compound & space group & system & functional & remark & result & experiment \\
\hline
Cr6Cu2CN & Fm-3m & - & DFT (PBE) & - & N(E) within ~0.2 eV of E_F 1.403 states/eV per atom & - \\
In6P5As & C222 & +1.2% equibiaxial strain in (001) & DFT (PBEsol) & - & E(ε) − E(0) 1.947 meV atom⁻¹; average in-plane stress (σ_xx + σ_yy)/2 (tensile > 0) 0.998 GPa & - \\
Sn4C3Ge & R3m & - & WC & - & N(E) within ~0.2 eV of E_F 0.224 states/eV per atom & - \\
TiNbAlC & P-3m1 & - & RPBE & - & N(E) within ~0.2 eV of E_F 0.305 states/eV per atom & - \\
Ag3Pd3Sn2 & Pmm2 & - & AM05 & - & E_form -0.25 eV atom⁻¹ & - \\
IrPtCu9Al & Imm2 & - & DFT-LDA & - & volume per atom 11.8 Å³/atom & - \\
Mg2ZnO3 & P-3m1 & +3% [0001] uniaxial strain & DFT (PBE) & - & lattice constant a 3.012 Å; unit cell dimension c 7.617 Å; D_calc 4.495 g cm⁻³; nearest-neighbor distance averaged over all atoms 2.141 Å; shortest Mg–neighbor distance in the first coordination shell 2.129 Å; longest Mg–neighbour distance in the first coordination sphere 2.146 Å & - \\
w-AlN & - & - & r2SCAN meta-GGA & without LO-TO splitting & highest phonon wavenumber at q = 0 (without LO–TO splitting) 740 cm-1 & AlN (F-43m): highest zone-centre phonon = 646 cm⁻¹ (film, infrared spectroscopic ellipsometry) \\
Cs2PbTe3 & Cmcm & - & r2SCAN meta-GGA & doubtful: it includes the strain energy of another functional's geometry & E_form -0.82 eV atom⁻¹ & - \\
WVSb2 & P-6m2 & - & MACE-MPA-0 (machine-learned potential) & doubtful: it relaxed to a cell whose proportions differ from the given one's by over 8% & volume per atom 19.3 Å³/atom & - \\
Cr2AlNbTe6 & R3 & - & PET-OMat-S (machine-learned potential) & - & lowest optical phonon frequency at Γ (imaginary shown as negative) 38.83 cm-1 & - \\
Ga2AlAs2Sb & Imm2 & uniaxial strain ∥ [100]: -2.25%, transverse dimensions constant & PET-OMAD-S (machine-learned potential) & - & E(ε) − E(0) 4.357 meV atom⁻¹; uniaxial stress (tension positive) -2.563 GPa & - \\